DFT-r2SCAN gives Pt2GeSi (space group #31) a density of states within about 0.2 eV of the Fermi level of 0.224 states/eV per atom.
DFT-PBEsol gives a (10-10) film of silver titanium germanide (AgTiGe) (about 12 Å thick (on the ordered crystal's own axes)) a work function of 3.9 eV.
revPBE+D3(BJ) gives a (10-10)-oriented surface of gallium nitride (GaN) (5.5 Å film) (remark: doubtful: it includes the strain energy of another functional's geometry) a surface energy of 2.1 J/m².
DFT-PBEsol predicts that CuAgTl2Sn4P8 (space group #5) has an energy of mixing from CuTlSn2P4 and AgTlSn2P4 in the I-4 structure of 3.866 meV/atom.
r2SCAN+rVV10 gives Y4NiPt3Sb4 (space group P-43m) a computed band gap of 0.4 eV.
WC gives a Bi atom occupying a Ge lattice site (Bi_Ge) in alpha-quartz GeO2 (11.1% Bi) a net spin moment of the cell of 1 μB and a largest spin moment on one atom of 0.213 μB.
WC gives AlGa5As4Sb2 (space group #1) (remark: doubtful: the gap is so narrow that the bands may be inverted) a hole mass (harmonic mean over directions) of 0.053 m_e.
DFT-PBEsol gives manganese platinum arsenide (MnPtAs) (space group #216) a volume of 17 Å³ per atom.
DFT-PBEsol predicts that Fe substituting for Ni in VNiSi (space group F-43m) (25% Fe) has a net spin moment of the cell of 1.471 μB and a largest spin moment on one atom of 0.343 μB.
DFT-PBEsol gives rocksalt HfN a formation energy of -1.9 eV per atom. When it is measured, the formation enthalpy is -88.24 kcal/mol (cubic).
DFT-PBEsol predicts that a (010)-oriented surface of Ge2Sb2Te5 (space group #8) (9.0 Å film) (remark: doubtful) has a work function of 4.6 eV. In the lab, Ge2Sb2Te5 (metastable rock salt, Fm-3m) shows a work function of 5.1 eV (film, (111) face, laser photoemission).
PET-OMat-S (machine-learned potential) predicts that Hf substituting for Zr in Zr3CN (space group R-3) (1 in 18) has a substitution energy of 0.0 eV.
rigid-ion Morse (force field) predicts that a (010)-oriented surface of SnGeO4 (space group #65) (9.8 Å film) has a surface energy of 1.9 J/m².
DFT-PBE predicts that In4P3N (space group P-43m) has a formation energy of -0.1 eV per atom.
PW91 predicts that a neutral H interstitial (H_i) in intermetallic MoAl5 (space group #182) (36-atom cell) has a density of states within about 0.4 eV of the Fermi level of 0.204 states/eV per atom.
vdW-DF-cx predicts that a (010)-oriented surface of intermetallic TaW (space group #65) (9.3 Å film) has a work function of 4.4 eV.